Simulation summary

Zn3MoO6 (space group P2) by r²SCAN → V/N 11 Å3/atom
Al2SiSe (space group I-42d) by r²SCAN → V/N 23 Å3/atom
Zn2GeO3 (space group R3c) by r²SCAN → V/N 16 Å3/atom
AlPtBiSe4 (space group C2/m) by r²SCAN+rVV10 → V/N 25 Å3/atom
KClO3 (space group I-43m) by r²SCAN → V/N 17 Å3/atom [experiment: KClO3 (P21/m): volume = 17.05 Å³/atom (diffraction)]
SnGaSbSe5 (space group Pnma) by r²SCAN+rVV10 → V/N 27 Å3/atom
Cu2PtP2 (space group P-1) by r²SCAN+rVV10 → V/N 14 Å3/atom
NbCo2BaN3 (space group P2_1/c) by HSE → V/N 15 Å3/atom
Cu2Hg2O5 (space group Pna21) by r²SCAN+rVV10 → V/N 12 Å3/atom
SnPa (space group Fm-3m), nonmagnetic calculation by r²SCAN+rVV10 → V/N 29 Å3/atom
MgLa2SiO6 (space group R-3) by r²SCANh → V/N 11 Å3/atom
CaF2 (space group Fddd) by r²SCAN → V/N 13 Å3/atom [experiment: CaF2 (Fm-3m): volume = 13.59 Å³/atom (diffraction)]
MgSi7As2 (space group I-4m2) by r²SCAN+rVV10 → V/N 21 Å3/atom
Hf2NbFe (space group P4/nmm) by r²SCAN → V/N 18 Å3/atom
Rh9Sc4Y4B10 (space group P6/mmm), nonmagnetic calculation by r²SCAN → V/N 13 Å3/atom
MnCoNaRbSe3 (space group Cm) by r²SCAN → V/N 27 Å3/atom